First-principles data

MgRuPtAl (F$\bar{4}$3m) | r2SCAN | ΔH$_f$ -0.75 eV atom⁻¹
Sr$_2$Ca$_4$GeO$_8$ (I4/mmm) | vdW-DF (remark: doubtful: it includes the strain energy of another functional's geometry) | ΔH$_f$ -2.95 eV atom⁻¹
Rh$_2$InSn$_3$ (Fmm2) | MACE-MPA-0 (machine-learned potential) | ΔH$_f$ -0.40 eV atom⁻¹
Sn3Ge2Si (I-4m2) | r2SCAN | ΔH$_f$ 0.07 eV atom⁻¹
ScZr2N3 (P-3m1) | PBEsol (remark: doubtful: two programs disagree under PBEsol) | ΔH$_f$ -2.01 eV atom⁻¹
TiV$_2$O$_4$ (Imma) | HSE06 | ΔH$_f$ -2.86 eV atom⁻¹
MnRh (Pm-3m) | PBEsol | ΔH$_f$ -0.09 eV atom⁻¹
Rb$_2$TlInBr$_4$ (P2/m) | MACE-MPA-0 (machine-learned potential) | ΔH$_f$ -1.39 eV atom⁻¹
Sr$_2$TeCl$_2$ (P$\bar{3}$m1) | PET-OMat-S (machine-learned potential) | ΔH$_f$ -2.29 eV atom⁻¹
BeHg$_3$Se$_2$Te$_2$ (Pmm2) | PBEsol | ΔH$_f$ -0.21 eV atom⁻¹
InPb (P4/mmm) | RPA@r²SCAN | ΔH$_f$ 0.02 eV atom⁻¹ [observed: InPb (alloy, Fm-3m): formation enthalpy 2.594 kJ/mol (315 K, liquid tin solution calorimetry)]
BiGa$_3$Te$_6$ (R3m) | LDA (remark: doubtful: it includes the strain energy of another functional's geometry) | ΔH$_f$ -0.16 eV atom⁻¹
infinite-layer SrCuO$_2$ (P4/mmm) | PBEsol | ΔH$_f$ -1.81 eV atom⁻¹
ScNi$_2$In (Fm$\bar{3}$m) | TM | ΔH$_f$ -0.46 eV atom⁻¹
Zr3Ti3Zn2Si (P-62m) | mBEEF (remark: doubtful: it relaxed to a cell whose proportions differ from the given one's by over 8%) | ΔH$_f$ -0.34 eV atom⁻¹
CdAlF6 (R-3) | LDA (remark: doubtful: it includes the strain energy of another functional's geometry) | ΔH$_f$ -2.67 eV atom⁻¹